{"compound": "BePN2", "space_group": "C2/m", "method": "HSE06", "computed smallest direct gap [eV]": 4.38}
{"compound": "Y6O8(O2)", "space_group": "C2/m", "method": "r2SCANh", "computed smallest direct gap [eV]": 5.33, "computed E_gap with SO coupling [eV]": 5.18, "density [g/cc]": 5.44, "energy relative to competing phases [meV/atom]": 61}
{"compound": "defect chalcopyrite zinc gallium selenide", "space_group": "I-4", "method": "HSE06", "computed smallest direct gap [eV]": 2.52, "experimental value": "band gap = 2.2 eV (defect chalcopyrite, 298 K, approximate)"}
{"compound": "ZrWO5", "space_group": "P21/c", "method": "r2SCAN+rVV10", "computed smallest direct gap [eV]": 3.94}
{"compound": "Ni3GeS5", "space_group": "P212121", "method": "r2SCAN+rVV10", "computed smallest direct gap [eV]": 0.48}
{"compound": "SrZn2O(TeO3)2", "space_group": "C2", "method": "r2SCAN", "computed smallest direct gap [eV]": 3.18}
{"compound": "Ti3V10O16", "space_group": "R-3m", "method": "r2SCANh", "computed smallest direct gap [eV]": 1.42, "density [g/cc]": 4.92, "energy relative to competing phases [meV/atom]": 4}
{"compound": "ZrNbF6", "space_group": "Fm-3m", "method": "HSE06", "computed smallest direct gap [eV]": 2.11}
{"compound": "BaV10O17", "space_group": "C2/c", "method": "r2SCAN+U", "computed smallest direct gap [eV]": 0.85}
{"compound": "apatite-type strontium fluorovanadate", "method": "HSE06", "computed smallest direct gap [eV]": 5.81, "density [g/cc]": 4.11, "energy relative to competing phases [meV/atom]": -38}
{"compound": "CuAu-I In0.5Al0.5As", "method": "HSE06", "computed smallest direct gap [eV]": 1.53, "computed E_gap with SO coupling [eV]": 1.42}
{"compound": "beta-strontium bromide", "space_group": "Fm-3m", "method": "r2SCAN", "computed smallest direct gap [eV]": 4.99}
{"compound": "AgRuTaO5", "space_group": "Pbam", "method": "r2SCAN", "computed smallest direct gap [eV]": 0.48}
{"compound": "nickel ferrite", "space_group": "P4122", "method": "HSE06", "computed smallest direct gap [eV]": 3.53, "density [g/cc]": 5.38, "experimental value": "NiFe2O4 (inverse spinel, Fd-3m): density = 5.33 g/cm³ (powder)"}
{"compound": "lithium oxide", "space_group": "P-6", "method": "HSE06", "computed smallest direct gap [eV]": 7.01}
{"compound": "aluminum phosphate", "space_group": "Fddd", "method": "HSE06", "computed smallest direct gap [eV]": 7.41}
{"compound": "TlRuO3", "space_group": "R-3", "method": "HSE06", "computed smallest direct gap [eV]": 2.20, "density [g/cc]": 5.99, "energy relative to competing phases [meV/atom]": -20}
{"compound": "barium zirconium selenide", "space_group": "C2/m", "system": "without spin polarization", "method": "r2SCANh", "computed smallest direct gap [eV]": 0.60, "density [g/cc]": 5.27}
{"compound": "RhVS3", "space_group": "Pna21", "method": "r2SCAN+rVV10", "computed smallest direct gap [eV]": 0.27}
{"compound": "Cs2RbAg3Bi2", "space_group": "R-3m", "method": "HSE06", "computed smallest direct gap [eV]": 1.93, "computed E_gap with SO coupling [eV]": 1.29}
{"compound": "NiFe2SiO6", "space_group": "P-1", "method": "r2SCAN+U", "computed smallest direct gap [eV]": 2.52}
{"compound": "CaBeMn3O8", "space_group": "R-3m", "method": "HSE06", "computed smallest direct gap [eV]": 3.16, "density [g/cc]": 4.29, "energy relative to competing phases [meV/atom]": 206}
{"compound": "SrSiN2", "space_group": "I-42d", "method": "HSE06", "computed smallest direct gap [eV]": 4.79, "experimental value": "SrSiN2 (P21/c): optical gap = 4.2 eV (roughly, at an unstated temperature)"}
{"compound": "B46C13", "space_group": "P1", "method": "HSE06", "computed smallest direct gap [eV]": 3.71}
{"compound": "NiScRhO5", "space_group": "Cc", "method": "HSE06", "computed smallest direct gap [eV]": 1.12, "density [g/cc]": 5.44}
{"compound": "As2TeSe2", "space_group": "P21/c", "method": "r2SCAN+D4", "computed smallest direct gap [eV]": 1.53}
{"compound": "delafossite copper scandium oxide", "space_group": "R-3m", "method": "r2SCANh", "computed smallest direct gap [eV]": 3.29, "density [g/cc]": 4.60, "energy relative to competing phases [meV/atom]": 0, "experimental value": "optical gap = 3.88 eV (3-layer polytype, powder, UV-vis absorption spectra)"}
{"compound": "Ruddlesden-Popper Sr2ZrO4", "space_group": "I4/mmm", "method": "HSE06", "computed smallest direct gap [eV]": 4.95}
{"compound": "Mg11Ni2Mn7Ge10O40", "space_group": "R-3m", "method": "r2SCAN+U", "computed smallest direct gap [eV]": 1.77}
{"compound": "Tm3ScS6", "space_group": "F222", "method": "HSE06", "remark": "4f levels left out", "computed smallest direct gap [eV]": 2.53}
{"compound": "Be2Mo2BN5", "space_group": "R3m", "method": "HSE06", "computed smallest direct gap [eV]": 2.22}
{"compound": "KInTe2", "space_group": "I4/mcm", "method": "r2SCAN+rVV10", "computed smallest direct gap [eV]": 1.54}